Nb$_{3}$TaN$_{4}$ (space group No. 5) by GW (G0W0 from PBE) -> computed smallest direct gap 0.938 eV
Co$_{8}$NbTa$_{2}$Ti (space group No. 156) by MACE-MPA-0 (machine-learned potential) -> formation energy -0.23 eV/atom
silver(I) sulfide (Ag$_{2}$S) (space group No. 63), -1% equibiaxial strain in (001) by PBEsol -> computed smallest direct gap 0.985 eV; vs measured: unstrained Ag2S (P21/c): band gap = 0.92 eV (powder, diffuse reflectance spectroscopy)
MoW (space group No. 65), -1% equibiaxial strain in (100) by PBEsol (remark: without LO-TO splitting) -> highest zone-center phonon frequency 264 cm-1
La2NiSiO6 (space group P4/mmm) by PBE (remark: not the ground state; doubtful: it includes the strain energy of another functional's geometry) -> formation energy -2.66 eV/atom
InAuO$_{2}$ (space group No. 166), at the lattice parameters of AgInO$_{2}$ by PBEsol -> mean distance to the nearest neighbour 2.086 Å
SnHgCu$_{2}$S$_{4}$ (space group No. 121) by PBE -> volume 22.3 Å³/atom
GeInSbSe$_{4}$, nanosheet by rSCAN (remark: doubtful) -> ionization energy 5.58 eV
KNaAl2Te4 (space group I422) by rev-vdW-DF2 -> lowest optical phonon at the zone centre (negative if imaginary) 49.31 cm⁻¹
Ge$_{2}$SbGaTe$_{5}$ (space group No. 156), +1.5% equibiaxial strain in (0001) by rev-vdW-DF2 (remark: doubtful) -> density of states within about 0.2 eV of the Fermi level 0.260 states/eV per atom
Al$_{2}$GaN$_{3}$ (space group No. 21), +1% equibiaxial strain in (100) by PBE0@PBE -> computed band gap 5.09 eV; vs measured: Al2GaN3 (alloy, P63mc): band gap = 4.87 eV (film, optical transmittance and reflectance)
cubic FeBaO$_{3}$, +1% equibiaxial strain in (001) by PBEsol -> net magnetic moment 0.71 μB/atom; vs measured: unstrained FeBaO3 (cubic perovskite, Pm-3m): saturation moment per atom = 0.7 μB (powder, in a saturating field, magnetisation)
MoW$_{2}$C$_{3}$ (space group No. 187), -1% strain applied along the [11$\bar{2}$0] axis by PBEsol -> computed band gap 0.00 eV
spinel zinc thiochromite, -1% strain applied along the [001] axis by PBE -> largest spin moment on one atom 2.679 μB, energy relative to the unstrained cell 0.490 meV/atom, uniaxial stress, positive in tension -0.874 GPa
BiSbSe$_{3}$ (space group No. 10) by PBE+D3(BJ) -> density 6.939 g/cm³, mean distance to the nearest neighbour 2.851 Å
In2Al4AsPSb4 (space group P3m1) by PET-OMAD-S+D3(BJ) (machine-learned potential) -> volume 27.2 Å³/atom
Nb$_{2}$W$_{2}$SeTe$_{7}$ (space group No. 156) by vdW-DF2 (remark: doubtful: it includes the strain energy of another functional's geometry) -> formation energy -0.05 eV/atom
NbMn (space group R-3m) by PET-MAD-S 1.6 (machine-learned potential) -> volume 14.8 Å³/atom
beta-germanium(IV) nitride (space group No. 176) by LAK (remark: doubtful) -> hole mass (harmonic mean over directions) 5.715 m_e
SnSe, sheet by PBE -> computed smallest direct gap 1.012 eV
VS2 (space group P-3m1) by PBE (remark: doubtful: it includes the strain energy of another functional's geometry) -> energy relative to the Imma structure -234.9 meV/atom
MoReS3Se (space group Pmm2), -1.6% biaxial strain in the (010) plane by rev-vdW-DF2 -> volume 17.8 Å³/atom
SnIn$_{3}$Pd$_{8}$ (space group No. 187), at 8 GPa by SCAN -> density of states within about 0.4 eV of the Fermi level 0.344 states/eV per atom
HfSSe (space group No. 156), -3% equibiaxial strain in (0001) by PBE+D3(BJ) -> energy relative to the unstrained cell 22.63 meV/atom, mean in-plane stress, positive in tension -5.225 GPa
SiGe (space group No. 119) by MACE-MPA-0 (machine-learned potential) -> volume 21.7 Å³/atom
Co$_{20}$Ta$_{3}$B$_{6}$ (space group No. 225) by PBE -> formation energy -0.31 eV/atom
FeKSe$_{2}$ (space group No. 15), +2% equibiaxial strain in (001) by PBEsol -> volume 26.5 Å³/atom
Ag2H2OTe (space group Pm) by mBJ -> hole mass (harmonic mean over directions) 0.671 m_e
IrRu (space group No. 123), [001]–[110] shear strain: +0.75% by MACE-MPA-0 (machine-learned potential) -> energy relative to the unstrained cell 0.737 meV/atom, shear stress 2.208 GPa
Ti$_{2}$Hf$_{2}$CN$_{3}$ (space group No. 160) by r2SCAN -> density 9.760 g/cm³, mean distance to the nearest neighbour 2.191 Å, lattice constant a 3.131 Å, lattice constant c 30.47 Å, mean distance from the Hf site to its 6 nearest neighbours 2.232 Å
SnGeSiN$_{4}$ (space group No. 6) by PBEsol -> computed smallest direct gap 1.531 eV
SnGe$_{2}$O$_{6}$ (space group No. 21), at the lattice parameters of TiGe$_{2}$O$_{6}$ by MACE-MPA-0 (machine-learned potential) -> lowest optical phonon at the zone centre (negative if imaginary) -124.3 cm⁻¹